In experiments on Si3N4 (P63/m), the volume is 10.40 Å³/atom (295 K, diffraction).
Q: What does GFN1-xTB (tight binding) give for gamma-silicon nitride?
A: The volume is 9.0 Å³ per atom.

Q: What does HISS give for SrEuPt2Ge6 (strontium europium platinum germanide) (space group No. 38)?
A: The volume is 20.1 Å³ per atom.

Task: estimate the PBEsol result for ordered Al0.8Ga0.2P0.8As0.2 (space group No. 44).
Answer: volume 20.8 Å³ per atom

Q: What does LDA give for Ca2AsPS6 (space group No. 146)?
A: The volume is 22.5 Å³ per atom.